{"compound": "CrPd₂Au₆(010) surface", "space_group": "C2/m", "system": "7.9 Å thick film", "method": "HSE06", "remark": "not the ground state", "net moment [μB/atom]": 0.53}
{"compound": "Ga₂B₄As₃Sb₃", "space_group": "P3m1", "system": "neutral arsenic vacancy (next to 1 B), 36-atom supercell", "method": "GGA-PBEsol", "largest spin moment on one atom [μB]": 0.192}
{"compound": "PrRh2Si2", "space_group": "I4/mmm", "system": "(100) surface, 4.0 Å film", "method": "PBEsol+U", "theoretical band gap [eV]": 0.00, "experiment": "bulk PrRh2Si2 (I4/mmm): band gap = 0 eV (a metal, no gap)"}
{"compound": "Ta₂Ni₄AlGe₅", "space_group": "I4/mmm", "method": "GGA-PBEsol", "remark": "doubtful: the cell and its end members may not have kept one structure", "energy of mixing from TaNi2Al3 and TaNi2Ge3 in the P4/mmm structure [meV/atom]": -17.65}
{"compound": "PtPdNi₂Si₂", "space_group": "P4mm", "method": "HSE06", "density of states within about 0.4 eV of the Fermi level [states/eV per atom]": 0.121}
{"compound": "Mg₂PdAu₈(110) surface", "space_group": "C2/m", "system": "7.8 Å thick film", "method": "r²SCAN", "mean distance to the nearest neighbour [Å]": 2.762, "distance between the film's outermost nuclei [Å]": 7.141, "shortest distance between two atoms [Å]": 2.695}
{"compound": "TaNbWMo", "space_group": "F-43m", "system": "neutral Ta vacancy, 32-atom cell, from the pure elements", "method": "MACE-MPA-0 (machine-learned potential)", "defect formation energy [eV]": 4.61}
{"compound": "Ti2MoAu", "space_group": "P4/mmm", "system": "(110) surface, 11.3 Å film", "method": "r2SCAN+SOC", "work function [eV]": 4.33}